First-principles data

[MS0] Ca3SiO in Imma: calculated largest gap near EF = 0.550 eV, calculated energy separation between the highest filled and lowest empty states = 0.550 eV [experiment: band gap = 0.87 eV (powder, diffuse reflectance)]
[r2SCAN] KPbP in P63mc, neutral Pb vacancy, 24-atom cell: calculated largest gap near EF = 0.713 eV, calculated energy separation between the highest filled and lowest empty states = 0.000 eV
[r2SCAN] SnMgP2O8 in C2/m, Pb_Sn, site fraction 1/4: calculated largest gap near EF = 2.315 eV, calculated energy separation between the highest filled and lowest empty states = 2.315 eV
[HSE06] In2CaO4 in Cmcm, neutral V_O (next to 2 Ca and 3 In), 28-atom supercell (remark: doubtful): calculated largest gap near EF = 1.525 eV [experiment: undoped In2CaO4 (Pnma): band gap = 3.2 eV (powder, approximate, RuO2-loaded photocatalyst)]
[HSE06] Ga3InAs2Sb2 in C2: calculated largest gap near EF = 0.682 eV, calculated energy separation between the highest filled and lowest empty states = 0.682 eV
[SCAN0] Al5Ga2InN8 in P3m1, neutral V_N (site 7 of 8), 64-atom supercell: calculated largest gap near EF = 1.532 eV, total spin magnetic moment of the cell = 1 Bohr magnetons, largest atomic spin magnetic moment = 0.070 Bohr magnetons
[vdW-DF] antifluorite Mg2Si, Se_Si, site fraction 1/16: calculated largest gap near EF = 0.337 eV, calculated energy separation between the highest filled and lowest empty states = 0.000 eV [experiment: undoped Mg2Si (Fm-3m): band gap = 0.77 eV (extrapolated to 0 K)]
[HISS] Zn3HgCd3S7 in R3m, neutral V_Zn (site 1 of 3), 42-atom supercell (remark: doubtful: the moment doesn't fit the electron count, so bands are partly filled on this k-mesh): calculated largest gap near EF = 1.297 eV, calculated energy separation between the highest filled and lowest empty states = 0.000 eV, total spin magnetic moment of the cell = 1 Bohr magnetons, largest atomic spin magnetic moment = 0.551 Bohr magnetons
[HSE12] Co2B2O5 in P-1, Al_Co (site 2 of 2), site fraction 1/8: calculated largest gap near EF = 2.441 eV, calculated energy separation between the highest filled and lowest empty states = 2.441 eV, total spin magnetic moment of the cell = 20 Bohr magnetons, largest atomic spin magnetic moment = 2.711 Bohr magnetons
[HSE06] InNbO4 in P2/c: calculated largest gap near EF = 4.867 eV, calculated energy separation between the highest filled and lowest empty states = 4.867 eV
[HSE06] Ti2SnO6 in P-31m, In substituting for Ti, 1 in 6: calculated largest gap near EF = 3.251 eV, calculated energy separation between the highest filled and lowest empty states = 0.000 eV, total spin magnetic moment of the cell = 1 Bohr magnetons, largest atomic spin magnetic moment = 0.099 Bohr magnetons
[GW (G₀W₀@r2SCAN)] Li3PS4 in Pmn21: calculated largest gap near EF = 4.910 eV, calculated energy separation between the highest filled and lowest empty states = 4.910 eV
[optPBE-vdW] GaIn3SeS3 in Pm, Sn_In (next to 1 In and 3 S), site fraction 1/12: calculated largest gap near EF = 0.979 eV, calculated energy separation between the highest filled and lowest empty states = 0.000 eV
[HSE06] Zn3BeSe4 in P-43m, Te_Se, site fraction 1/16: calculated largest gap near EF = 2.797 eV, calculated energy separation between the highest filled and lowest empty states = 2.797 eV
[TASK] α-MoNiO4: calculated largest gap near EF = 1.996 eV, calculated energy separation between the highest filled and lowest empty states = 1.996 eV [experiment: optical gap = 2.81 eV (powder, UV-Vis diffuse reflectance)]
[HSE06] SnGe2Si13 in P-42m: calculated largest gap near EF = 0.871 eV, calculated energy separation between the highest filled and lowest empty states = 0.871 eV
[PBE0] CrZnScO4 in Imma: calculated largest gap near EF = 5.219 eV, calculated energy separation between the highest filled and lowest empty states = 5.219 eV, largest atomic spin magnetic moment = 2.601 Bohr magnetons
[rev-vdW-DF2] Re2SSe3 in P-1: calculated largest gap near EF = 1.038 eV, calculated energy separation between the highest filled and lowest empty states = 1.038 eV
[HSE06] β-CuCNS in P63mc, Cd_Cu, site fraction 1/8: calculated largest gap near EF = 2.075 eV, calculated energy separation between the highest filled and lowest empty states = 0.000 eV [experiment: undoped CuCNS (P63mc): band gap = 3.6 eV]
[CAM-B3LYP] Cu2ZnSnS4 in I-42m, Mo substituting for Zn, 1 in 5 (remark: doubtful: the k-mesh, or the interpolation on it, may be too coarse): calculated largest gap near EF = 1.138 eV, calculated energy separation between the highest filled and lowest empty states = 0.532 eV
[HSE06] Mg3ZnO4 in P-43m, P substituting for O, 1 in 16: calculated largest gap near EF = 1.522 eV, calculated energy separation between the highest filled and lowest empty states = 0.605 eV, total spin magnetic moment of the cell = 1 Bohr magnetons, largest atomic spin magnetic moment = 0.337 Bohr magnetons
[HISS] CuAuTeSe3 in P21/m (remark: doubtful): calculated largest gap near EF = 0.566 eV, calculated energy separation between the highest filled and lowest empty states = 0.566 eV
[HSE06] trigonal silver fulminate (AgNCO) in R-3, Si_C, site fraction 1/6: calculated largest gap near EF = 2.400 eV, calculated energy separation between the highest filled and lowest empty states = 2.400 eV
[N12-SX] Sn3HfS5Se3 in Pm: calculated largest gap near EF = 1.196 eV, calculated energy separation between the highest filled and lowest empty states = 1.196 eV
[HSE06] andalusite (Al2SiO5), Pb_Al (5-fold site), site fraction 1/8: calculated largest gap near EF = 2.489 eV, calculated energy separation between the highest filled and lowest empty states = 1.020 eV, total spin magnetic moment of the cell = 1 Bohr magnetons, largest atomic spin magnetic moment = 0.209 Bohr magnetons [experiment: undoped Al2SiO5 (andalusite, Pnnm): band gap = 9.2 eV (300 K, normal-incidence specular reflectance)]
[HSE06+D3(BJ)] MgSb4Te7 in P-3m1: calculated largest gap near EF = 0.348 eV, calculated energy separation between the highest filled and lowest empty states = 0.348 eV
[HLE17] MnCaF6 in Fm-3m, Ga_Mn, site fraction 1/4: calculated largest gap near EF = 2.939 eV, calculated energy separation between the highest filled and lowest empty states = 0.000 eV
[B3LYP] Zn4CdMgS6 in P3m1, neutral V_Zn (site 2 of 4), 36-atom supercell (remark: doubtful: the moment doesn't fit the electron count, so bands are partly filled on this k-mesh): calculated largest gap near EF = 2.039 eV, calculated energy separation between the highest filled and lowest empty states = 0.000 eV, total spin magnetic moment of the cell = 1 Bohr magnetons, largest atomic spin magnetic moment = 0.266 Bohr magnetons
[HSE06] zinc-blende HgS, N_S, site fraction 1/16: calculated largest gap near EF = 0.254 eV, calculated energy separation between the highest filled and lowest empty states = 0.000 eV [experiment: HgS (F-43m): optical gap = 0.54 eV (film, absorption edge from transmission and reflection)]
[DD-RSH-CAM] Al3AsSb2 in P63mc, neutral Al_As, 48-atom supercell: calculated largest gap near EF = 0.224 eV, largest atomic spin magnetic moment = 0.355 Bohr magnetons
[HSE06] SO3 in P21/c, Cu_S, site fraction 1/8: calculated largest gap near EF = 3.796 eV, calculated energy separation between the highest filled and lowest empty states = 1.208 eV, total spin magnetic moment of the cell = 3 Bohr magnetons, largest atomic spin magnetic moment = 1.333 Bohr magnetons
[LDA] SnHfS2Se2 in C2/m, Cl_S (next to 3 Sn), site fraction 1/8: calculated largest gap near EF = 0.287 eV, calculated energy separation between the highest filled and lowest empty states = 0.000 eV